Computed values

chalcanthite (CuSO₄·5H₂O) by rev-vdW-DF2 → local spin moment on Cu 0.69 μ_B
CuAl2O4 [Fd-3m] by r²SCAN → local spin moment on Cu 0.68 μ_B
chalcocyanite (copper sulphate) by r2SCAN+rVV10 → local spin moment on Cu 0.71 μ_B; vs expt.: ordered moment = 0.8 μB (CuSO4 type, for Cu, neutron diffraction)
dicalcium cuprate [Immm, no. 71] by B3LYP → local spin moment on Cu 0.60 μ_B; vs expt.: ordered moment = 0.09 μB (quasi one-dimensional corner-sharing Cu-O chain structure, single crystal, for Cu, zero-field muon spin relaxation)
haydeeite (Cu₃Mg(OH)₆Cl₂) by revPBE → local spin moment on Cu 0.61 μ_B
CaCuP₂O₇ [P2₁/c, no. 14] by PBE0 → local spin moment on Cu 0.79 μ_B
triclinic CuWO4 [P-1] by optB88-vdW → local spin moment on Cu 0.57 μ_B; vs expt.: ordered moment = 0.67 μB (for Cu)
YBCO-124 (Ba2YCu4O8) by LAK → local spin moment on Cu 0.57 μ_B
tolbachite (cupric chloride) by GGA-PBEsol → local spin moment on Cu 0.45 μ_B; vs expt.: ordered moment = 0.5 μB (for Cu, at 2 K, by neutron diffraction, on a powder)
Tl2212 [I4/mmm, no. 139] by HSE06+D3 → local spin moment on Cu 0.65 μ_B
T′-neodymium cuprate [I4/mmm, no. 139] by r2SCAN+U (remark: 4f moments left out) → local spin moment on Cu 0.56 μ_B; vs expt.: ordered moment = 0.46 μB (for Cu, 80 K, neutron powder diffraction)
trippkeite (copper(II) metaarsenite) by optB88-vdW → local spin moment on Cu 0.62 μ_B
brown phase BaNd₂CuO₅ by r2SCAN+rVV10 (remark: 4f moments left out) → local spin moment on Cu 0.61 μ_B
rubidium tetrachlorocuprate [Cmce, no. 64] by MS2 → local spin moment on Cu 0.63 μ_B
inverse spinel copper(II) ferrite [Imma, no. 74] by HSEsol → local spin moment on Cu 0.71 μ_B, local spin moment on Fe 3.96 μ_B
Ba₂Cu₃O₄Cl₂ [I4/mmm, no. 139] by r2SCANh → local spin moment on Cu 0.70 μ_B; vs expt.: ordered moment = 0.61 μB (for Cu, 5 K, neutron powder diffraction)